Benchmark for tetragonal EuTiO3

### Bulk modulus
| source | value | notes |
|---|---|---|
| DFT-PBE | 176 GPa | calculated |
| expt. | 190.3 GPa | powder, 295 K, synchrotron diffraction in a diamond anvil cell |

### Net moment
| source | value | notes |
|---|---|---|
| DFT (LDA) | 1.357 μB/atom | calculated |
| DFT (r2SCAN) | 0 μB/atom | calculated |
| DFT-PBE | 0 μB/atom | calculated |
| HSEsol | 1.4 μB/atom | calculated |
| PBE+U | 0 μB/atom | calculated |
| PBEsol+U | 1.4 μB/atom | calculated |
| DFT-PBEsol | 1.361 μB/atom | calculated |
| hybrid DFT (HSE06) | 0 μB/atom | calculated |
| expt. | 1.346 μB | saturation moment per atom, perovskite, slightly tetragonal at low temperature, powder, SQUID magnetometry |
| expt. | 1.386 μB | saturation moment per atom, powder, in a saturating field, 1.3 K, saturation magnetisation above 1.4 T |

### Lattice constant c
| source | value | notes |
|---|---|---|
| DFT-PBEsol | 7.849 Å | calculated |
| PBE+U | 7.921 Å | calculated |
| DFT (LDA) | 7.779 Å | calculated |
| expt. | 7.816 Å | tetragonal perovskite, 100 K, high-resolution powder x-ray diffraction |
| expt. | 7.816 Å | tetragonal perovskite, 100 K, synchrotron powder XRD |